Simulation summary

Within mBEEF, LaYCu2O4 in No. 164 is found to have a theoretical E_g (direct) of 3.151 eV.
Within PBEsol+DMFT, CaRu2SiP in No. 107 is found to have a theoretical E_gap of 0.00 eV.
Within HSE06, AlB3PNAs2 in No. 8 is found to have an enthalpy of formation of 0.02 eV atom⁻¹.
Within Tersoff (force field), Ge5Si in No. 119 (biaxial ε_∥ = -0.8%, (001) plane) is found to have a volume of 21.9 A^3/atom.
Within PBEsol, Tl2TeSeO6F2 in Pm (remark: doubtful: the cell and its end members may not have kept one structure) is found to have an energy of mixing ΔE_mix (reference states: TlSeO3F and TlTeO3F, both in space group P21/m) of -0.590 meV per atom.
Within OFR2, BaAl2B2O7 in No. 155 (at the lattice parameters of BaSb2B2O7) is found to have a theoretical E_gap of 2.49 eV. As measured, unstrained BaAl2B2O7 (R32) has an optical gap of 6.19 eV.
Within PBEsol, CaNi3Al2 in No. 191 (at 2 gigapascals) (remark: doubtful) is found to have a D(E) averaged from about 0.2 eV below to about 0.2 eV above E_F of 0.389 states/eV per atom.
CrWSi4 in No. 22 was studied in SevenNet-l3i5 (machine-learned potential), where its volume equals 13.0 A^3/atom.
Within PBEsol, BaAg2Al in No. 166 (at the lattice parameters of BaCu2Al) is found to have an electron-phonon resistivity at 300 K of 16.2 μΩ-cm.
BeZnTe2 in No. 115 (+0.75% [001] uniaxial strain) was studied in r2SCAN, where its volume equals 25.6 A^3/atom.
Within HSE06+D3(BJ), AlGa3O4F4 in No. 156 is found to have a volume of 11.2 A^3/atom.
Cu3Sn in No. 221 was studied in r2SCAN+D3(BJ), where its D(E) averaged from about 0.2 eV below to about 0.2 eV above E_F equals 0.271 states/eV per atom and its average Fermi velocity equals 11.17 10⁵ m/s.
KYS2 in No. 166 (biaxial ε_∥ = -1%, (11-20) plane) was studied in r2SCAN, where its ε_s equals 10.7.
Ta3VRh4 in No. 139 was studied in r2SCAN+rVV10, where its D(E) averaged from about 0.2 eV below to about 0.2 eV above E_F equals 0.842 states/eV per atom.
W2VSi6 in No. 69 was studied in HISS, where its theoretical E_gap equals 0.00 eV.
TaRu2Ti in No. 225 was studied in PBEsol, where its electron-phonon resistivity at 300 K equals 34.9 μΩ-cm.
InAlP2 in No. 156 (-1.5% [0001] uniaxial strain) was studied in M08-SO, where its theoretical E_gap equals 4.03 eV. Experiment gives In0.5Al0.5P (zincblende random alloy, F-43m) a smallest direct gap of 2.6 eV (film, low-temperature optical absorption).
InAl3Sb2As2 in No. 8 was studied in MACE-MPA-0 (machine-learned potential), where its enthalpy of formation equals -0.23 eV atom⁻¹.
HfTi2B6 in No. 191 (at the lattice parameters of HfZr2B6) was studied in PBEsol, where its ρ_ph(300 K) in the ab plane equals 8.899 μΩ-cm, its phonon resistivity ρ_ph parallel to c at T = 300 K equals 10.89 μΩ-cm, its electron-phonon coupling constant λ equals 0.129 and its electronic mean free path at T = 300 K equals 27.00 nm.
BaFeZnF6 in No. 149 was studied in PBEsol+DMFT, where its max. long-lived d moment (PM state) equals 3.923 μB and its largest instantaneous d-shell magnetic moment equals 3.933 μB.
LaZn2P2 in No. 139 was studied in HSE06, where its theoretical E_gap equals 0.00 eV.
BaZn4Ge2Si in P4/mmm was studied in PBEsol, where its volume equals 19.1 A^3/atom.
Within r2SCAN, SrLaCuIn in F-43m is found to have an enthalpy of formation of -0.26 eV atom⁻¹.
Within HSE06, Zn2SnSiN4 in No. 6 is found to have a theoretical E_gap of 1.17 eV.
Within LDA, FrRbKNaOBr2 in No. 44 is found to have a volume of 29.6 A^3/atom.
CuAl in No. 10 was studied in PBEsol, where its crystal density equals 5.772 g/cm^3, its average distance from each atom to its closest neighbor equals 2.574 angstrom and its average bond length from Cu to its 8 closest atoms equals 2.575 angstrom. When CuAl (η, C2/m) is measured, the density is 5.31 g/cm³.
SOCl2 in P21/m was studied in HSE06+D3(BJ), where its lowest zone-center optical phonon frequency (negative if imaginary) equals 35.58 cm-1.
Within MN15, Sr2Cu2MgO2Se2 in No. 139 is found to have a theoretical E_g (direct) of 4.117 eV.
Within r2SCAN, ZrNi2Si2 in No. 139 is found to have a cell length a of 3.751 angstrom, a cell parameter along the c axis of 9.642 angstrom, a crystal density of 6.484 g/cm^3 and an average distance from each atom to its closest neighbor of 2.381 angstrom. Experiment gives it a = 3.75, c = 9.68 Å (diffraction).
Within r2SCAN, B1 CaO (-1.5% [110] uniaxial strain) is found to have a crystal density of 3.377 g/cm^3, an average distance from each atom to its closest neighbor of 2.392 angstrom, a shortest center-to-vertex distance in the Ca coordination polyhedron of 2.392 angstrom, a first-shell Ca bond distance (max.) of 2.411 angstrom and an average lateral strain of 0.334 %. In the lab, unstrained CaO (cubic, Fm-3m) shows a density of 3.34 g/cm³ (298 K).
TiPtZnIn in No. 216 was studied in HSE06, where its lowest zone-center optical phonon frequency (negative if imaginary) equals 96.94 cm-1.
TaRhNi in No. 194 was studied in HISS (remark: doubtful), where its D(E) averaged from about 0.2 eV below to about 0.2 eV above E_F equals 0.197 states/eV per atom.